At the r²SCAN+rVV10 level, Ru2Ag3As5 [P-1] shows a volume of 17.5 Å³ per atom.
At the r²SCAN+rVV10 level, antimony (Sb) [Imma, #74] (non-spin-polarized) shows a volume of 30.4 Å³ per atom. When Sb (R-3m) is measured, the volume is 30.21 Å³/atom (299 K, diffraction).
According to DFT (r2SCAN), Co₂Be₉Si [P4̄m2, #115] has a volume of 8.1 Å³ per atom.
At the DFT (r2SCAN) level, Y₂Sc₃Ni₃ [R3m, #160] shows a volume of 19.4 Å³ per atom.